Calculations on As<sub>4</sub>CaMg<sub>5</sub> in P-3m1, No. 164 with PBEsol+D3(BJ) yield a calculated band gap of 0.99 eV.
With DFT-LDA, we obtain for a (010) film of In<sub>5</sub>P<sub>4</sub>Sb (about 11 Å thick ({110} on the underlying cubic axes), with N for the outermost P) a calculated band gap of 0.00 eV.
Calculations on As<sub>2</sub>BIn<sub>3</sub>Sb<sub>2</sub> in Cm, No. 8 with HSE06 hybrid DFT yield a calculated band gap of 0.25 eV.
With r2SCAN meta-GGA, we obtain for AuCoIn (11-20) in P3m1, No. 156 (6.7 Å film) a calculated band gap of 0.00 eV.
In experiments on BeSe (F-43m), the band gap is 4.2 eV. Calculations on zinc-blende BeSe in F-43m with r2SCAN meta-GGA yield a calculated band gap of 3.12 eV.
With DFT-LDA, we obtain for AsAuTe (100) in C2/m, No. 12 (5.9 Å film) a calculated band gap of 0.00 eV.
Calculations on Ca<sub>4</sub>MgSr in P4/mmm, No. 123 with MGGAC yield a calculated band gap of 0.00 eV.
Calculations on B<sub>3</sub>TaV (001) in Cmcm, No. 63 (4.6 Å film) with HSE06 hybrid DFT yield a calculated band gap of 0.00 eV.
With OFR2, we obtain for GaOSr<sub>3</sub> in Pm-3m, No. 221 a calculated band gap of 0.00 eV.
With DFT (PBEsol), we obtain for Mn<sub>3</sub>Ni<sub>5</sub>Pt<sub>2</sub> (110) in Pmmm, No. 47 (6.3 Å film) a calculated band gap of 0.00 eV.
Calculations on Fe<sub>3</sub>SiZr<sub>2</sub> in P6<sub>3</sub>/mmc, No. 194 with r2SCAN meta-GGA yield a calculated band gap of 0.00 eV.
Calculations on CoO<sub>3</sub>Te in Pnma, No. 62 with PBEsol+SOC (remark: not the ground state) yield a calculated band gap of 0.21 eV.
Calculations on Pb<sub>2</sub>SeSn<sub>2</sub>Te<sub>3</sub> in Cm, No. 8 with PBE0 (remark: doubtful) yield a calculated band gap of 1.08 eV.
With EV93, we obtain for CuIn<sub>4</sub>Pd (100) in I422, No. 97 (9.9 Å film) a calculated band gap of 0.00 eV.
With HSE06 hybrid DFT, we obtain for HfMg<sub>2</sub>Zn<sub>3</sub> (110) in P4/mmm, No. 123 (8.9 Å film) a calculated band gap of 0.00 eV.
With DFT-LDA, we obtain for the (010) surface of Ca3Ag2Ge4 in C2/m (4.4 Å film) a calculated band gap of 0.00 eV.
With HISS+SOC, we obtain for the (10-10) surface of ScPtNiGa in P63mc (10.8 Å film) a calculated band gap of 0.00 eV.
With GW (G0W0 from PBEsol), we obtain for LiNaTe (010) in Pnma, No. 62 (4.6 Å film) a calculated band gap of 3.95 eV.
Calculations on YGaI4 in C2/m with HSE06 hybrid DFT yield a calculated band gap of 1.90 eV.
With HSE06 hybrid DFT, we obtain for Hf<sub>6</sub>N<sub>5</sub> in C2/m, No. 12 a calculated band gap of 0.00 eV.
With HSE03, we obtain for Mg<sub>2</sub>N<sub>2</sub>Zn (110) in I4/mmm, No. 139 (8.8 Å film) a calculated band gap of 1.62 eV.
Calculations on AuInNiSn (010) in C2/m, No. 12 (4.1 Å film) with HSE06 hybrid DFT yield a calculated band gap of 0.00 eV.
With DFT (PBEsol), we obtain for Nb<sub>2</sub>Ru<sub>3</sub>Y in P4/mmm, No. 123 a calculated band gap of 0.00 eV.
In the lab, bulk CoI2O6 (P21) shows a band gap of 3.7 eV (powder, optical absorption edge). With LDA+U, we obtain for CoI<sub>2</sub>O<sub>6</sub> (100) in P2<sub>1</sub>, No. 4 (10.8 Å film) a calculated band gap of 1.69 eV.
Calculations on AgInSn<sub>2</sub> (110) in P4/mmm, No. 123 (4.7 Å film) with optB88-vdW yield a calculated band gap of 0.00 eV.
As measured, Mo2S3Se (alloy, P63/mmc) has an optical gap of 1.79 eV (1 layer, photoluminescence). With r2SCAN+D3(BJ), we obtain for a sheet of Mo<sub>2</sub>S<sub>3</sub>Se in Pmc2<sub>1</sub>, No. 26 (4 layers) a calculated band gap of 0.29 eV.
Calculations on Mg2Pd3Sn in C2/m with HSE06 hybrid DFT yield a calculated band gap of 0.00 eV.
Calculations on Pd<sub>2</sub>Se<sub>2</sub>Y<sub>7</sub> (010) in Imm2, No. 44 (7.6 Å film) with DFT (PBEsol) yield a calculated band gap of 0.00 eV.
Calculations on NiSiTa (10-10) in P-62m, No. 189 (10.6 Å film) with HSE06 hybrid DFT yield a calculated band gap of 0.00 eV.
Calculations on Al<sub>2</sub>HfSc<sub>4</sub> in R-3m, No. 166 with HSE06 hybrid DFT yield a calculated band gap of 0.00 eV.
Calculations on Ca<sub>4</sub>Mg<sub>3</sub> (10-10) in R-3, No. 148 (8.6 Å film) with HSEsol yield a calculated band gap of 0.00 eV.
With HISS, we obtain for Au<sub>2</sub>Ga<sub>2</sub>Sn (0001) in P6<sub>3</sub>/mmc, No. 194 (6.4 Å film) a calculated band gap of 0.00 eV.